tetragonal Sn2NiCu5 (space group #139) | vdW-DF2 | formation energy from the elements 0.14 eV atom⁻¹
L12 Pt3Co, biaxial ε∥ = +3%, (001) plane | DFT (r2SCAN) | mass per unit volume 18.01 g/cm^3 | ⟨dNN⟩ 2.732 Å | minimum distance from Co to its nearest neighbors 2.732 Å | longest Co bond length in the first coordination shell 2.819 Å | out-of-plane strain normal to (001) -3.429 %
cubic AuScGe (space group #216), -1.6% axial strain in the [111] direction | DFT-LDA | average volume per atom 19.2 Å3/atom; vs expt.: unstrained AuScGe (P63mc): volume = 18.34 Å³/atom (diffraction)
rhombohedral TlRbSe (space group #160) | DFT-LDA | hole effective mass mh* harmonically averaged over directions 0.743 m_0 | G_VRH 8.70 GPa | aggregate Young's modulus Y (VRH) 22.88 GPa | elastic stiffness c11 27.72 GPa | elastic stiffness c12 13.94 GPa
CuYGeS4 (space group I-4) | DFT (r2SCAN) (remark: doubtful: it relaxed to a cell whose proportions differ from the given one's by over 8%) | low-frequency dielectric constant 13.7
monoclinic TiHfO6 (space group #6) | AK13 | computed direct gap Eg,dir 2.701 eV
CsLaHgBr6 (space group P312), at 1 GPa | LAK | computed Eg 2.41 eV
Ta2O5 (space group C2/m) | DFT (PBEsol) (remark: doubtful: a label or description may not fit the structure that was computed) | low-frequency dielectric constant 16.4; vs expt.: Ta2O5 (phase not stated): static permittivity = 26
Na2Li2TiO4 (space group C2/m) | DFT (PBEsol) | G_VRH 50.95 GPa | aggregate Young's modulus Y (VRH) 125.7 GPa | polycrystalline Poisson's ratio ν (Hill average) 0.234 | aggregate compressional wave velocity VP 7.092 km/s | speed of sound (shear waves, polycrystal) 4.181 km/s
trigonal Ru2SrO6 (space group #162), biaxial ε∥ = -1.5%, (0001) plane | PET-MAD-S 1.6+D3(BJ) (machine-learned potential) | strain energy per atom 4.664 meV per atom | ⟨σ∥⟩ (tension positive) -3.772 GPa
monoclinic GaIn2Cd3P3Se3 (space group #8), 1 GPa | DFT (PBEsol) | computed direct gap Eg,dir 0.601 eV
monoclinic CoCu2SiS4 (space group #7) | HSE12s (remark: not the ground state) | computed Eg 2.90 eV
cubic SnPd2Cu (space group #225) | DFT (PBEsol) | density of electronic states g(E) within roughly 0.2 eV on either side of the Fermi level 0.390 states/eV per atom | mean magnitude of the group velocity on the Fermi surface 8.992 10⁵ m/s
rhombohedral Al3Ga2N3P2 (space group #160) | MS-B86bl | density of electronic states g(E) within roughly 0.2 eV on either side of the Fermi level 0.062 states/eV per atom
hexagonal InCu3Au2 (space group #187) | DFT (r2SCAN) | average volume per atom 15.8 Å3/atom
rhombohedral FeLiO3 (space group #148) | M05-2X | computed direct gap Eg,dir 5.102 eV | largest local spin magnetic moment μ_spin 3.226 μB
orthorhombic GaAlN2 (space group #26) | DFT (r2SCAN) | speed of sound (shear waves, polycrystal) 5.056 km/s | Debye characteristic temperature from elastic data 753.7 K
cubic Ru2ZrSi (space group #225), -1% axial strain in the [001] direction | DFT (PBEsol) | average volume per atom 14.4 Å3/atom
monoclinic B4N3P (space group #8), biaxially strained by -1.5% in the (001) plane, cell otherwise fixed | vdW-DF-C09 | computed Eg 0.64 eV
cubic CTe2 (space group #205) | DD-r2SCANH | computed Eg 2.74 eV
orthorhombic TiMgO3 (space group #36) | r2SCAN+D3(BJ) | average volume per atom 10.2 Å3/atom; vs expt.: TiMgO3 (R-3): volume = 10.25 Å³/atom (diffraction)
orthorhombic InPd2Pt2 (space group #71) | rev-vdW-DF2 | density of electronic states g(E) within roughly 0.2 eV on either side of the Fermi level 0.840 states/eV per atom
monoclinic InTlRb2Br4 (space group #10) | DFT (PBEsol) | electron band mass 0.42 m_0
tetragonal SnHg2GeAs4 (space group #82) | PBE0-1/3 | average volume per atom 26.4 Å3/atom
tetragonal Ag2MgGeSe4 (space group #82), -0.8% axial strain in the [100] direction | hybrid DFT (HSE06) (remark: without LO-TO splitting) | highest Γ-point phonon frequency 278 cm⁻¹
α-As2Te3 (space group #12), -4.5% axial strain in the [001] direction | SCAN+rVV10 | strain energy per atom 7.082 meV per atom | tension-positive uniaxial stress -1.716 GPa
monoclinic CuI (space group #12) | rVV10 | lowest zone-center optical phonon frequency (negative if imaginary) -49.42 cm⁻¹
orthorhombic Sn2Sb3As3 (space group #42) | DFT (r2SCAN) | mass per unit volume 6.396 g/cm^3 | ⟨dNN⟩ 2.740 Å | a-axis length 8.204 Å | b 11.66 Å | lattice parameter c 8.985 Å | average distance between Sb and its 6 nearest neighbours 3.030 Å
tetragonal AlNi2Pt (space group #119) | EAM (force field) | lowest zone-center optical phonon frequency (negative if imaginary) 136.5 cm⁻¹
PbTe (space group P63/mmc), +1.2% biaxial strain in the (11-20) plane | GFN1-xTB (tight binding) | strain energy per atom 2.477 meV per atom | ⟨σ∥⟩ (tension positive) 1.161 GPa
SrMgCu2Cd2 (space group P-3m1) | r2SCAN+SOC | formation energy from the elements -0.13 eV atom⁻¹
RbTl2TaO4 (space group Cm) | DFT (r2SCAN) | hole effective mass mh* harmonically averaged over directions 1.273 m_0